First-principles data

| Compound | Space group | System | Theory | Remark | Result | experimental value |
|---|---|---|---|---|---|---|
| tetragonal VSb2 | I4/mcm | -3% biaxial strain in the (110) plane | PET-OMat-S (machine-learned potential) | - | volume 19.5 Å³ per atom | unstrained VSb2 (I4/mcm): volume 20.18 Å³/atom (293 K, diffraction) |
| tetragonal Mg2AgAlSe4 | I-42m | +0.8% biaxial strain in the (001) plane | TPSS | - | calculated smallest direct gap 1.984 eV | - |
| tetragonal LaTiNi2Zn | I-4m2 | - | r2SCAN+rVV10 | - | volume 17.1 Å³ per atom | - |
| trigonal SrBiAsO6 | P312 | +2.4% biaxial strain in the (0001) plane, other dimensions held | DFT (PBEsol) | - | energy relative to the unstrained cell 15.31 meV/atom; mean in-plane stress, positive in tension 6.845 GPa | - |
| tetragonal NiPt2Pd | P4/mmm | - | HSE06 hybrid DFT | - | formation energy -0.25 eV per atom | - |
| TiW3CN3 | Amm2 | - | r2SCAN meta-GGA | - | volume 10.1 Å³ per atom | - |
| rhombohedral Cd2Hg3Te5 | R3m | - | HISS | - | calculated band gap 0.74 eV | - |
| MgS2 | Pa-3 | +2% biaxial strain in the (001) plane, other dimensions held | r2SCAN meta-GGA | - | mean distance to the nearest neighbour 2.262 Å; shortest distance from Mg to its first shell of neighbours 2.598 Å; longest distance from Mg to its first shell of neighbours 2.642 Å | - |
| orthorhombic TiPt4Al | Cmmm | on the lattice of TiCu4Al | r2SCAN+SOC | - | density of states within about 0.2 eV of the Fermi level 0.545 states/eV per atom | - |
| tetragonal Cs2KZrOH5 | I4mm | +1% uniaxial strain along [100] | DFT (PBEsol) | - | volume 20.1 Å³ per atom | - |
| B2PAs | P-4m2 | -1.5% biaxial strain in the (100) plane | GFN1-xTB (tight binding) | - | energy relative to the unstrained cell 6.987 meV/atom; mean in-plane stress, positive in tension -6.094 GPa | - |
| B3 BeSe | - | - | r2SCANh | - | calculated band gap 3.65 eV | band gap 4.2 eV |
| hexagonal BaZnOTe | P63mc | - | GW (G0W0@r2SCAN) | - | calculated smallest direct gap 3.345 eV | - |
| KIn4 | I4/mmm | - | r2SCAN meta-GGA | - | phonon-limited resistivity at 300 K 20.2 μΩ cm | - |
| monoclinic SrAsH | P21/m | - | r2SCAN meta-GGA | - | volume 22.4 Å³ per atom | - |
| tetragonal In2AlN3 | I-4m2 | - | r2SCAN meta-GGA | - | lattice constant a 3.371 Å; lattice constant c 14.46 Å; density 6.036 g/cm³; mean distance to the nearest neighbour 2.039 Å; shortest distance from N to its first shell of neighbours 1.934 Å; longest distance from N to its first shell of neighbours 2.154 Å | - |
| rhombohedral Gd2O3 | R-3c | - | HSE06 hybrid DFT | - | volume 15.3 Å³ per atom | Gd2O3 (Ia-3): volume 15.80 Å³/atom (293 K, diffraction) |
| orthorhombic CdPb4S5 | Immm | - | HSE06 hybrid DFT | - | calculated smallest direct gap 1.261 eV | - |
| YAlI4 | C2/m | - | r2SCAN+rVV10 | without LO-TO splitting | highest zone-center phonon 196 cm⁻¹ | - |
| trigonal In2GaN3 | P3m1 | - | PET-OMat-S (machine-learned potential) | - | formation energy -0.08 eV per atom | - |
| rhombohedral Cd3ZnSTe3 | R3m | - | DFT (PBEsol) | doubtful: the gap is so narrow that the bands may be inverted | hole mass (harmonic mean over directions) 0.126 m_e | - |
| monoclinic MgZn2CdSTe3 | Pm | - | DFT (PBEsol) | - | longitudinal speed of sound in a polycrystal 3.794 km/s; transverse speed of sound in a polycrystal 1.913 km/s; elastic Debye temperature 209.8 K | - |
| orthorhombic CaAl2S4 | Cccm | - | r2SCAN meta-GGA | - | density 2.395 g/cm³; mean distance to the nearest neighbour 2.358 Å; lattice constant a 5.939 Å; lattice constant b 10.19 Å; lattice constant c 10.19 Å; mean distance from the Al site to its 4 nearest neighbours 2.262 Å | - |
| monoclinic Ag2In2Zr2TeSe5 | Pm | - | DFT-LDA | doubtful: it includes the strain energy of another functional's geometry | energy of mixing from AgInZrTe3 and AgInZrSe3 in the P21/m structure 23.84 meV/atom | - |